LiFeP2O7 (C2) by DFT-HSE06 => calculated band gap 4.06 eV [experiment: LiFeP2O7 (P21): optical gap 2.58 eV (single crystal, absorption edge in optical transmission)]
KIr4O8 (I4/m) by DFT-r2SCAN => elastic constant (C11) 170 GPa, elastic constant (C12) 128 GPa, elastic constant (C13) 96.5 GPa, elastic constant (C33) 430 GPa, elastic constant (C44) 59.5 GPa, elastic constant (C66) 26.6 GPa